Computed values

* AgHgAsS$_3$ in Cc, no. 9, (010) in-plane biaxial strain of +0.8%: DFT (LDA) calculated E$_g$ 1.2 eV [expt.: unstrained AgHgAsS3 (Cc): optical gap 1.9 eV (at an unstated temperature)]
* TaZrSi$_2$ in R$\bar{3}$m, no. 166, (0001) in-plane biaxial strain of -2%: WC (remark: doubtful) average v$_F$ 5.326 10⁵ m/s
* 4H-germanium, (0001) in-plane biaxial strain of +2%: DFT-PBE (remark: doubtful) strain energy 7.664 meV per atom
* MoOs$_2$Al in Fm$\bar{3}$m, no. 225: MACE-MPA-0 (machine-learned potential) ΔE$_f$ -0.1 eV per atom
* Li$_8$GeO$_6$ in P6$_3$cm, no. 185, ε_[1$\bar{1}$00] = +3%, uniaxial: DFT (LDA) volume 9 A^3/atom [expt.: unstrained Li8GeO6 (P63cm): volume 9.37 Å³/atom (diffraction)]
* Cs2Ag2Br5I in Fmm2: PET-OMat-S (machine-learned potential) Voigt–Reuss–Hill shear modulus 4.01 GPa, aggregate Young's modulus Y (VRH) 10.71 GPa, ν$_{VRH}$ 0.337, aggregate compressional wave velocity V$_P$ 1.886 km/s, transverse acoustic velocity v$_T$ in polycrystalline form 0.936 km/s, Debye characteristic temperature from elastic data 94.20 K
* 1T-hafnium disulphide: PBE+D3(BJ) (remark: doubtful) volume 22 A^3/atom
* zirconium orthosilicate in Cmmm, no. 65: MACE-MPA-0 (machine-learned potential) volume 11 A^3/atom [expt.: ZrSiO4 (I41/amd): volume 10.88 Å³/atom (diffraction)]
* gallium(III) nitride, at 10 GPa: GFN1-xTB (tight binding) Voigt–Reuss–Hill shear modulus 54.64 GPa, aggregate Young's modulus Y (VRH) 145.2 GPa, enthalpy relative to the P63/mmc phase -186.7 meV per atom [expt.: GaN (hexagonal, P63mc) at ambient pressure: shear modulus 121 GPa (Voigt average of measured single-crystal stiffnesses); GaN (wurtzite, P63mc) at ambient pressure: Young's modulus 287 GPa]
* lead monoxide, 2D form: DFT (LDA) valence band maximum below the vacuum level 5.1 eV
* Pt2NCl in P-4m2, +0.8% biaxial strain in the (001) plane: PET-OMat-S (machine-learned potential) (remark: without LO-TO splitting) highest phonon wavenumber at q = 0 (without LO–TO splitting) 706 1/cm
* aluminum nitride in P6$_3$/mmc, no. 194: revTPSS harmonic average of the effective mass of holes over crystal directions 0.637 m_0
* NiPd in P$\bar{3}$m1, no. 164: DFT-PBE a-axis length 2.680 angstrom, c-axis lattice parameter 12.84 angstrom, ρ$_{calc}$ 10.29 g/cm^3, average distance from each atom to its closest neighbor 2.555 angstrom
* ordered In$_{0.6}$Al$_{0.4}$P$_{0.8}$Sb$_{0.2}$ in Cm, no. 8: PET-OMAD-S (machine-learned potential) lowest q = 0 optical phonon frequency ν$_{opt}$ (minus sign if imaginary) 54.71 1/cm
* SnZnSSe, sheet, +2% uniaxial strain in its plane, at right angles to a shortest lattice vector: DFT-PBEsol (remark: doubtful) electron affinity 4.7 eV
* La$_2$Ni$_2$GaAs in Imm2, no. 44: DFT (LDA) (remark: doubtful: it includes the strain energy of another functional's geometry) ΔE$_f$ -0.8 eV per atom
* cubic strontium hafnate: HSE06@PBE calculated E$_g$ 5.6 eV [expt.: band gap 6.1 eV (cubic perovskite)]
* GaBNP in P$\bar{6}$m2, no. 187, ε_[11$\bar{2}$0] = +1.6%, uniaxial: LDA (VWN) calculated direct band gap 0.404 eV
* ordered Rb$_{0.5}$K$_{0.5}$LaTe$_2$ in C2/m, no. 12, ε_[001] = +1%, uniaxial: DFT-PBE calculated E$_g$ 1.7 eV
* C54 titanium disilicide, ε_[001] = -3%, uniaxial: DFT-PBE volume 14 A^3/atom [expt.: unstrained TiSi2 (Fddd): volume 14.14 Å³/atom (diffraction)]
* rhombohedral BTO, ε$_{biax}$ = +2.4% in the (0001) plane, all other strains zero: rigid-ion Morse (force field) (remark: doubtful) strain energy 17.71 meV per atom, average in-plane stress (tensile positive) 8.714 GPa
* GeSn3S7Se in P3m1: DFT (LDA) (remark: doubtful: the gap is so narrow that the bands may be inverted) conduction-band effective mass 0.37 m_0
* corundum-type gallium(III) oxide, ε_[0001] = +1.2%, uniaxial: HSE06@PBE calculated direct band gap 4.045 eV [expt.: unstrained Ga2O3 (corundum, R-3c): smallest direct gap 5.32 eV]
* HTlO$_2$ in Pa$\bar{3}$, no. 205: PET-OMat-S+D3(BJ) (machine-learned potential) aggregate compressional wave velocity V$_P$ 4.286 km/s, transverse acoustic velocity v$_T$ in polycrystalline form 1.948 km/s, Debye characteristic temperature from elastic data 295.5 K
* Hf$_4$PtSi$_3$ in Pm, no. 6, ε$_{biax}$ = +4.5% in the (001) plane, all other strains zero: DFT-PBE average distance from each atom to its closest neighbor 2.700 angstrom, smallest first-neighbour distance of hafnium 2.810 angstrom, first-shell Hf bond distance (max.) 3.045 angstrom
* In$_4$NSb$_3$ in Amm2, no. 38: DFT-PBE density of electronic states g(E) within roughly 0.2 eV on either side of the Fermi level 0.288 states/eV per atom
* Ga2NP in P3m1, -3% biaxial strain in the (0001) plane: DFT-PBEsol lattice strain Δd/d$_0$ of the (0001) planes 1.613 %
* In3P2As in P3m1, -0.75% biaxial strain in the (0001) plane: SCAN calculated direct band gap 0.555 eV
* RbMg2AsSe in I-4m2, -1% biaxial strain in the (001) plane: PET-OMAD-S+D3(BJ) (machine-learned potential) (remark: without LO-TO splitting) highest phonon wavenumber at q = 0 (without LO–TO splitting) 333 1/cm
* W3Re in Immm, +1.5% uniaxial strain along [001]: MACE-MPA-0 (machine-learned potential) strain energy 4.130 meV per atom, uniaxial tensile stress (negative in compression) 5.562 GPa
* SrZrO3 in Pnma, -2% uniaxial strain along [010]: PET-OMat-S+D3(BJ) (machine-learned potential) strain energy 4.069 meV per atom, uniaxial tensile stress (negative in compression) -4.827 GPa
* PbCdSSe in Pmm2, no. 25: DFT-PBE ρ$_{calc}$ 6.519 g/cm^3, average distance from each atom to its closest neighbor 2.742 angstrom, a-axis length 4.320 angstrom, lattice parameter b 5.746 angstrom, c-axis lattice parameter 4.419 angstrom, ⟨d$_{NN}$⟩ (Cd site, 2-fold coordination) 2.567 angstrom